Calculations on AuInSb2 (space group P4mm) with HISS+SOC yield a volume of 24.1 A^3/atom.

With r2SCAN+D3(BJ), we obtain for SrPdF6 (space group Fm-3m) a volume of 19.8 A^3/atom.

Calculations on barium aluminum oxide (space group C2) (uniaxial strain ε = -2.4% along [001]) with SCAN+rVV10 (remark: doubtful) yield a volume of 14.6 A^3/atom. Experimentally, unstrained BaAl2O4 (P6322) has a volume of 14.88 Å³/atom (diffraction).

Calculations on Cd2HgMg3S6 (space group P3m1) with r2SCAN yield a volume of 24.1 A^3/atom.

Calculations on zinc blende ZnS (space group F-43m) (uniaxial strain ε = -2% along [001]) with PBEsol yield a volume of 19.1 A^3/atom. When unstrained ZnS (F-43m) is measured, the volume is 20.51 Å³/atom (diffraction).

Calculations on RuB2 (space group Pmmn) (+0.5% biaxial strain in the (100) plane) with r2SCAN+SOC yield a volume of 9.0 A^3/atom. As measured, unstrained RuB2 (Pmmn) has a volume of 8.97 Å³/atom (diffraction).

Calculations on kesterite-type copper zinc tin sulphide (uniaxial strain ε = +1% along [001]) with PBEsol yield a volume of 19.4 A^3/atom. Measurements on unstrained Cu2ZnSnS4 (I-4) find a volume of 20.02 Å³/atom (293 K, diffraction).

With LDA, we obtain for ordered Al0.5Ga0.5Te0.25Se0.5S0.25 (space group Pm) a volume of 24.8 A^3/atom.

Calculations on ZrAuGa (space group F-43m) (+0.75% uniaxial strain along [001]) with r2SCAN+rVV10 yield a volume of 20.4 A^3/atom.

Calculations on CoGeNiSi (space group Pmn2_1) with PET-OMat-S (machine-learned potential) yield a volume of 12.7 A^3/atom.

With MACE-MPA-0 (machine-learned potential), we obtain for N6Ta4TiV (space group P-6) a volume of 10.7 A^3/atom.

With LDA, we obtain for ordered Mg0.6Hg0.4Se (space group R3m) a volume of 26.5 A^3/atom.

With PBEsol, we obtain for GaAlNP (space group P3m1) (at 4.5 GPa) a volume of 14.9 A^3/atom.

With PBEsol, we obtain for MgPd6Y (space group P4/mmm) a volume of 15.8 A^3/atom.

Calculations on TiMoS3Se (space group P3m1) (+0.75% uniaxial strain along [11-20]) with HSE06+D3(BJ) yield a volume of 17.9 A^3/atom.

Calculations on MoNb2Ta (space group Immm) with PET-MAD-S 1.6 (machine-learned potential) yield a volume of 17.6 A^3/atom.

With PBEsol, we obtain for AsBO3Sr3 (space group P6_3/mmc) a volume of 19.2 A^3/atom.

With SevenNet-l3i5 (machine-learned potential), we obtain for V6MoRh (space group Cmmm) a volume of 13.9 A^3/atom.

With optB86b-vdW, we obtain for GeTa (space group I4_1/amd) a volume of 16.8 A^3/atom.

With PBEsol, we obtain for Ag2Te2S (space group C2/m) a volume of 26.1 A^3/atom.

With HSE06+D3, we obtain for As2S2Se (space group R-3m) a volume of 21.1 A^3/atom.

With PBEsol, we obtain for AuCsKP (space group P2_1/m) (at 1 GPa) a volume of 29.2 A^3/atom.

With PBEsol, we obtain for Zn3InAlSe5S (space group R3) a volume of 23.4 A^3/atom.

With PBEsol+U+D3(BJ)-ATM, we obtain for BeMg3Te4 (space group P-43m) a volume of 29.2 A^3/atom.